Task: estimate the hybrid DFT (HSE06) result for the (010) surface of MgBi2O4 (C2/m) (5.0 Å film).
Answer: IP 5.61 eV

Q: What does TASK give for the (100) surface plane of AlInO3 (Pnma, no. 62) (7.9 Å thick)?
A: The IP is 6.75 eV.

Task: estimate the v2-sregTM result for the (11-20) surface plane of As5BGa2In2 (R3m, no. 160) (8.0 Å thick).
Answer: IP 4.98 eV

Q: What does hybrid DFT (HSE06) give for the (110) surface of CsK2Sb (Fm-3m) (12.1 Å film)?
A: The IP is 2.74 eV.
Measurements on CsK2Sb (Fm-3m) find an ionisation energy of 1.9 eV (film, photoemission threshold).

Q: What does hybrid DFT (HSE06) give for the (10-10) surface of BeZn2STe2 (P63mc) (3.5 Å film)?
A: The IP is 5.73 eV.

Q: What does DFT (r2SCAN) give for a two-dimensional crystal of zinc molybdate?
A: The IP is 7.95 eV.

Q: What does DFT (r2SCAN) give for the (100) surface plane of actinium oxybromide (P4/nmm, no. 129) (8.5 Å thick)?
A: The IP is 5.73 eV.

Task: estimate the MVS result for the (010) surface plane of PPdSc (Pnma, no. 62) (7.6 Å thick).
Answer: IP 4.19 eV